DFT results

Task: estimate the DFT (PBE) result for TiMoNb₃Ru₅ (Pm, #6) (+1% [100] uniaxial strain).
Answer: volume per atom 15.6 Å^3/atom

Task: estimate the PET-OMat-S (machine-learned potential) result for Ba₂ZrSnO₆ (P4/mmm, #123) (P4/mmm atomic arrangement with 33% mixed pairs).
Answer: volume per atom 14.9 Å^3/atom

Q: What does MACE-MPA-0+D3(BJ) (machine-learned potential) give for Ba₂TiSiO₆ (Fm3̄m, #225)?
A: The volume per atom is 11.8 Å^3/atom.

Task: estimate the DFT (PBE) result for Nb₃Cr₂N₅ (C2/m, #12) (+1.2% (100) biaxial strain).
Answer: volume per atom 10.2 Å^3/atom

Task: estimate the DFT (PBEsol) result for SrZnO2 (Pnma) (remark: doubtful: this method may have relaxed the cell to another structure than the given one).
Answer: volume per atom 13.1 Å^3/atom
When SrZnO2 (Pnma) is measured, the volume is 13.90 Å³/atom (diffraction).

Task: estimate the rigid-ion Morse (force field) result for TiSiO4 (P2).
Answer: volume per atom 15.5 Å^3/atom

Task: estimate the MACE-MPA-0 (machine-learned potential) result for Ba₄BiSb (Cmmm, #65).
Answer: volume per atom 44.6 Å^3/atom

Task: estimate the LAK result for Y₂AsPSe₈ (I4̄m2, #119).
Answer: volume per atom 29.5 Å^3/atom